Computed values

[DFT-HSE06] MoCoGa (space group F-43m, No. 216): computed electronic band gap = 0.32 eV
[DFT-HSE06] InAl3PAs3 (space group R3m, No. 160), (11-20)-oriented surface, d_slab = 10.1 Å: computed electronic band gap = 1.53 eV
[HISS] Cd4ZnO5 (space group R3m, No. 160): computed electronic band gap = 1.83 eV; vs experiment: Cd0.8Zn0.2O (alloy, Fm-3m): optical gap 2.52 eV (film, Optical gap)
[DFT-HSE06] Nb2B3 (space group Cmcm), (001) surface, 9.3 Å film: computed electronic band gap = 0.00 eV
[r2SCAN+rVV10] BaNiGa2 (space group Cmcm, No. 63), (001)-oriented surface, d_slab = 14.1 Å: computed electronic band gap = 0.00 eV
[HSE03] Ta4Mo3 (space group R-3m, No. 166), (0001)-oriented surface, d_slab = 19.6 Å: computed electronic band gap = 0.00 eV
[DFT-HSE06] V2Pd5 (space group C2/c, No. 15), (001)-oriented surface, d_slab = 10.4 Å: computed electronic band gap = 0.00 eV
[HISS] InGa5Te4S2 (space group Cm), sheet, 3 layers: computed electronic band gap = 1.96 eV